Calculations on TiAuAl (I4mm) with HSE06 yield a calculated band gap of 0.00 eV.
With HSE06, we obtain for Sr6SeTe5 (C2/m) a calculated band gap of 2.53 eV.
When bulk CuAlBr4 (P-42c) is measured, the optical gap is 4.39 eV (powder, diffuse reflectance onset). Calculations on the (101) surface of alpha-CuAlBr4 (P-42c) (10.0 Å film) with HSE06 yield a calculated band gap of 4.21 eV.
With HSE06, we obtain for Zr2NiAsP (P63/mmc) a calculated band gap of 0.00 eV.
Calculations on the (11-20) surface of Mg2Pb2SnS5 (R3m) (7.9 Å film) with HSE06 (remark: doubtful: the cells may differ in a second way, such as a distortion that only some of them made, so their differences needn't come from the stated change) yield a calculated band gap of 2.48 eV.
Calculations on Rb2ReI6 (Fm-3m) with r²SCAN (remark: not the ground state) yield a calculated band gap of 1.36 eV.
With HSE06, we obtain for a (001) film of CaZnSn (about 8 Å thick (on the ordered crystal's own axes), with La for the outermost Ca) a calculated band gap of 0.00 eV.
Calculations on SnGe4CSi2 (P1) with HSE06 yield a calculated band gap of 0.47 eV.
Experimentally, bulk Bi2Ti2O7 (pyrochlore, Fd-3m) has a band gap of 2.8 eV (approximate). Calculations on Bi2Ti2O7(110) (C2/m) (t_film = 5.6 Å) with vdW-DF3-opt2 yield a calculated band gap of 2.39 eV.
Calculations on Ca2HfPbO6(010) (P21/c) (t_film = 5.8 Å) with HISS yield a calculated band gap of 3.93 eV.
Calculations on Rh5InAl4 (P4/mmm) with r²SCAN yield a calculated band gap of 0.00 eV.
With r2SCAN+D3(BJ)-ATM, we obtain for Cs2TeCl4I2 (I4/mmm) a calculated band gap of 1.89 eV.
With HSEsol, we obtain for Mg4Sn3(100) (Immm) (t_film = 8.1 Å) a calculated band gap of 0.00 eV.
With rVV10, we obtain for HfTeSe4 (P2/m) a calculated band gap of 0.67 eV.
With HSE06, we obtain for CsKAgSb(110) (Ama2) (t_film = 5.1 Å) a calculated band gap of 0.63 eV.
When bulk PdBiSe (P213) is measured, the band gap is 0 eV (a metal, no gap). With PBEsol, we obtain for PdBiSe(001) (P213) (t_film = 12.8 Å) a calculated band gap of 0.00 eV.